First-principles data

We ran PBEsol+DMFT at 600 K, paramagnetic on wolframite-type MnMoO4 and found that its largest instantaneous local moment along one axis by DMFT is 4.80 μB, its paramagnet's largest lasting local moment along one axis by DMFT is 4.8 μB and its gap of the paramagnet by DMFT is 2.2 eV.
We ran r²SCAN on SrAu2O4 (I4_1/a) and found that its calculated least direct gap is 1.98 eV.
When Li2WReO6 (R3) is calculated with r²SCAN, the formation energy is -2.12 eV per atom.
We ran HSE on Cs2ThO3 (C2/m) and found that its calculated band gap is 4.40 eV.
When K2PdAs2 (Cmcm) is calculated with HSE, the calculated band gap is 0.00 eV.
We ran r²SCAN on Mn5FeO8 (R-3) and found that its formation energy is -1.99 eV per atom.
We ran r²SCAN+D4 on O3N2H6S4 (P1) and found that its density is 1.69 g/cm³.
When Cr2O5 (C2/m) is calculated with r²SCAN+U, the volume is 13.2 Å³ per atom.
When PbCoF8 (R-3) is calculated with r²SCAN, the magnetic moment is 0.00 μB per atom.
We ran r²SCAN on SrOs2O6 (P-31m) and found that its density is 7.43 g/cm³, its energy above competing phases is 18 meV/atom and its cohesive energy is 5.57 eV/atom.
We ran GGA-PBE on MgCu2-type YFe2 and found that its formation energy is -0.07 eV per atom.
When RbAg3Br4 (Pmn2_1) is calculated with r²SCAN, the magnetic moment is 0.00 μB per atom.
We ran r²SCAN on Na4CuGa5O10 (C2/m) (no spin) and found that its calculated band gap is 0.85 eV.
We ran r²SCAN on Y2O(PO4)F (Cc) and found that its density is 4.91 g/cm³ and its cohesive energy is 6.49 eV/atom.
When CaBi2Te4 (R-3m) is calculated with rev-vdW-DF2, the density is 6.67 g/cm³ and the energy above competing phases is 22 meV/atom.
We ran r²SCAN on Sc2Rh5CuB2 (I4/mmm) and found that its magnetic moment is 0.00 μB per atom.
When AgAl2Cl7 (C2) is calculated with HSE, the calculated least direct gap is 5.44 eV.
We ran r²SCAN+U on FeTaV2O8 (P1) and found that its magnetic moment is 0.00 μB per atom.
We ran r²SCAN on Mg2VO3 (C2/m) and found that its volume is 9.5 Å³ per atom.
When CsCoO2 (C2/c) is calculated with r²SCAN+U, the largest atomic moment is 2.71 μB, the magnetisation is 0.00 T and the lead of parallel spins over the best other order is -300 meV per magnetic atom. Experimentally, CsCoO2 (Cmce) has an ordered moment of 2.628 μB (for Co, 300 K, neutron powder diffraction).
When KNa2Cu3Te3 (P-6m2) is calculated with r²SCAN+rVV10, the magnetic moment is 0.00 μB per atom.
We ran GGA-PBE on KIrTe2 (R-3m) and found that its calculated least direct gap is 0.92 eV.
We ran PBE+U on Fe2VO5 (C2/c) and found that its density is 3.96 g/cm³.
We ran GGA-PBE on Sr2Zn2As3 (C2/m) and found that its magnetic moment is 0.00 μB per atom.
We ran a fit to the RPA's screening (on r²SCAN's bands) on Al3PSe3 (Cm) and found that its inverse range of the screening is 1.19 Å⁻¹.
When LaBiOS2 (C2/m) (no spin) is calculated with GGA-PBE, the volume is 23.6 Å³ per atom.
We ran GGA-PBE on NaV2O4 (C2/m) and found that its volume is 11.8 Å³ per atom. Measurements on NaV2O4 (C2/c) find a volume of 11.58 Å³/atom (293 K, diffraction).
When Na2MnO4 (Fd-3m) (double counting: following, kelvin: 600) is calculated with PBEsol+DMFT at 600 K, the magnetic ions' share of the states at the poorer edge of that gap is 0.0 %.
When O′3-type Na3Co2SbO6 is calculated with r²SCAN+U, the formation energy is -1.73 eV per atom.
When P4S3Br2 (P21/m) is calculated with r²SCAN+D4, the calculated band gap is 2.37 eV.
We ran DD-r²SCANH on LiBePO4 (I-4) and found that its calculated band gap is 11.33 eV.
When wurtzite MgTe is calculated with DD-r²SCANH with spin-orbit coupling, the calculated band gap is 3.84 eV. Experimentally, it has a band gap of 3.49 eV (β, wurtzite, direct).